We ran HSE12s on rhombohedral LiAlSnPbO6 (R3) and found that its computed bandgap energy is 3.04 eV.
When orthorhombic Cd3Zn2S2Te3 (Imm2) is calculated with DFT (r2SCAN), the lattice constant a is 4.322 Å, the length of lattice vector b is 4.324 Å, the length of lattice vector c is 30.26 Å, the crystallographic density Dx is 5.373 g/cc and the mean nearest-neighbour distance is 2.592 Å.
In the lab, YCuSi (P63/mmc) shows a volume of 18.49 Å³/atom (diffraction). We ran OFR2 on hexagonal YCuSi (P6_3/mmc) and found that its volume is 18.3 Å^3/atom.
When monoclinic Fe2Ir4Ni3 (C2/m) is calculated with PET-OMat-S (machine-learned potential) (remark: not the ground state; without LO-TO splitting), the maximum zone-center phonon frequency (no LO-TO splitting) is 243 cm-1.
We ran MS0 on tetragonal MoCo2Ti (I4/mmm) and found that its D(E) averaged from about 0.2 eV below to about 0.2 eV above EF is 1.131 states/eV per atom and its avg. Fermi velocity vF is 3.326 10⁵ m/s.
We ran LAK on tetragonal Hf7Si (I4/mmm) and found that its D(E) averaged from about 0.2 eV below to about 0.2 eV above EF is 0.813 states/eV per atom.
We ran DFT (r2SCAN) on monoclinic SnGe3S2TeSe (Cm) (1.5 GPa) (remark: doubtful: so small a gap may close between the k-points) and found that its computed bandgap energy is 0.05 eV.
When hexagonal BaCaNH (P6_3mc) (ε_[0001] = +1.2%, uniaxial) is calculated with Hartree-Fock, the computed bandgap energy is 8.72 eV.
We ran hybrid DFT (HSE06) on orthorhombic Ba4NiNbO8 (Cmmm) and found that its computed bandgap energy is 1.69 eV.
When trigonal La3TiAl2O9 (P-3m1) (3 GPa) is calculated with PET-OMat-S (machine-learned potential), the volume is 11.3 Å^3/atom.
When monoclinic Lu6Se5 (C2/m) (-0.8% (001) biaxial strain) is calculated with PET-OMat-S (machine-learned potential), the volume is 23.4 Å^3/atom.
We ran DFT (r2SCAN) on tetragonal Ca2Ir4ZnSi3 (P-4m2) and found that its bulk modulus K is 162 GPa.